Computed values

Q: What does PBEsol give for HfTi3O8 (C222)?
A: The electron band mass is 0.66 mₑ.

Task: estimate the PBE+D3(BJ) result for AgHgBrI (P3m1, no. 156) (at 3 gigapascals).
Answer: volumetric strain -10.10 %

Q: What does PBE+D3(BJ) give for Pt2VSe6 (C2/m, no. 12) (-1.5% (001) biaxial strain)?
A: The unit-cell edge length a is 18.77 Å, the cell length b is 3.603 Å, the lattice parameter c is 5.257 Å, the D_calc is 8.546 g/cm³, the nearest-neighbor distance averaged over all atoms is 2.506 Å and the shortest Pt nearest-neighbour distance is 2.503 Å.

Q: What does PBE give for NbHf5N6 (P-3m1, no. 164)?
A: The DOS near EF (about ±0.4 eV) is 0.325 states/eV per atom.

Task: estimate the PBEsol result for a nanosheet of TiHfSe4 (remark: doubtful).
Answer: WF 5.3 eV

Q: What does PBE+U give for MoW3Gd9P (P63/mmc, no. 194)?
A: The highest spin moment of any atom is 7.100 μB.

Q: What does WC+SOC give for a nanosheet of YTeI?
A: The electron band mass is 0.61 mₑ.

Q: What does HSE06@PBE give for AlGaIn2N4 (Pc, no. 7) (-1.6% (001) biaxial strain)?
A: The computed band gap is 2.1 eV.

Q: What does PBE give for AlYO3 (R32, no. 155)?
A: The average volume per atom is 12 Å^3/atom.
As measured, AlYO3 (P63/mmc) has a volume of 12.34 Å³/atom (diffraction).

Task: estimate the GFN1-xTB (tight binding) result for Mo4SeS7 (Cm, no. 8) (remark: doubtful: it relaxed to a cell whose proportions differ from the given one's by over 8%).
Answer: orientationally averaged effective hole mass (harmonic average) 1.218 mₑ, VRH shear modulus G 23.42 GPa, VRH-averaged elastic modulus E 61.00 GPa and Hill-averaged Poisson ratio 0.302

Task: estimate the r2SCAN result for Ti3HfSi4 (Pmmm, no. 47) (+4.5% (001) biaxial strain).
Answer: average volume per atom 16 Å^3/atom

Q: What does LDA give for wurtzite AlP (P63mc, no. 186)?
A: The frequency of the lowest Γ-point optical mode (negative values denote imaginary frequencies) is 103.5 cm⁻¹.

Task: estimate the HSE06@PBE result for SbSeI (Pnma) (+2.4% biaxial strain in the (100) plane).
Answer: computed direct gap Eg,dir 1.964 eV

Q: What does PBEsol give for ZnCdO2 (P3m1, no. 156)?
A: The ΔHf is -1.2 eV atom⁻¹.

Q: What does PBE give for Bi2PbTe4 (I-4m2, no. 119)?
A: The ΔHf is -0.2 eV atom⁻¹.
In the lab, Bi2PbTe4 (R-3m) shows a formation enthalpy of -168.5 kJ/mol, or -0.2495 eV/atom (298 K).

Task: estimate the HSE06@PBE result for Zn3MgO4 (Cm, no. 8).
Answer: computed band gap 3.0 eV
In the lab, Mg0.25Zn0.75O (alloy, wurtzite, P63mc) shows a band gap of 3.8 eV (film, 300 K, optical absorption).

Q: What does PBE+D3(BJ) give for SnSiSb2 (R3m, no. 160)?
A: The ΔHf is 0.3 eV atom⁻¹.

Q: What does PBE+D3(BJ) give for Hf2SSeTe2 (P3m1, no. 156)?
A: The average volume per atom is 26 Å^3/atom.

Task: estimate the r2SCAN result for SnInTe2 (P4/mmm, no. 123) (+0.5% (001) biaxial strain).
Answer: unit-cell edge length a 4.488 Å, lattice parameter c 6.270 Å, D_calc 6.427 g/cm³, nearest-neighbor distance averaged over all atoms 3.135 Å, shortest Te nearest-neighbour distance 3.135 Å and longest Te bond length in the first coordination shell 3.173 Å

Q: What does LDA give for alpha-quartz SiO2 (P3221, no. 154)?
A: The average volume per atom is 11 Å^3/atom.
Experimentally, SiO2 (P3221) has a volume of 12.56 Å³/atom (diffraction).

Task: estimate the PBEsol result for α-Ti (P63/mmc) (+2.4% biaxial strain in the (0001) plane, other dimensions held).
Answer: frequency of the lowest Γ-point optical mode (negative values denote imaginary frequencies) 133.1 cm⁻¹

Task: estimate the PBE result for post-perovskite CoNaF3.
Answer: average volume per atom 12 Å^3/atom
Experimentally, CoNaF3 (Pnma) has a volume of 11.83 Å³/atom (293 K, diffraction).

Task: estimate the HSE06@PBE result for MoWO6 (Pmm2, no. 25) (-2% (010) biaxial strain).
Answer: computed band gap 1.9 eV

Task: estimate the PW91 result for rock-salt BaS (Fm-3m, no. 225).
Answer: ΔHf -2.1 eV atom⁻¹
Experiment gives it a formation enthalpy of -440 kJ/mol (NaCl type (B1), 298 K).

Task: estimate the PBE+D3(BJ) result for BiTe (P63/mmc, no. 194).
Answer: D_calc 6.909 g/cm³, nearest-neighbor distance averaged over all atoms 3.110 Å, unit-cell edge length a 5.387 Å, lattice parameter c 6.439 Å and closest interatomic contact involving bismuth 3.110 Å
In the lab, BiTe (tsumoite, P-3m1) shows a density of 8.23 g/cm³.

Q: What does PBE give for TiSiC2 (P-4m2, no. 115) (remark: without LO-TO splitting)?
A: The maximum zone-center phonon frequency (no LO-TO splitting) is 747 cm⁻¹.

Task: estimate the CHGNet 0.3.0 (machine-learned potential) result for VO2F (P4/mmm, no. 123).
Answer: average volume per atom 13 Å^3/atom

Task: estimate the PBEsol result for AlSc2YN4 (I-4m2, no. 119) (+1.5% (001) biaxial strain).
Answer: computed direct gap Eg,dir 0.264 eV

Q: What does PBE give for Ti4LaSr2NaO12 (P-42m, no. 111)?
A: The unit-cell edge length a is 5.520 Å, the lattice parameter c is 7.890 Å, the D_calc is 4.977 g/cm³, the nearest-neighbor distance averaged over all atoms is 2.092 Å, the shortest La nearest-neighbour distance is 2.528 Å and the longest La bond length in the first coordination shell is 2.936 Å.

Q: What does MACE-MPA-0+D3(BJ) (machine-learned potential) give for TiSi2O6 (C2) (-1.5% biaxial strain in the (001) plane)?
A: The average volume per atom is 14 Å^3/atom.

Q: What does revPBE give for ZnCdGe2O6 (R3, no. 146)?
A: The ΔHf is -1.3 eV atom⁻¹.

Task: estimate the r2SCAN result for rock-salt LiCl (Fm-3m, no. 225).
Answer: melting point 807.4 K
In experiments on LiCl (Fm-3m), the melting point is 883 K (α).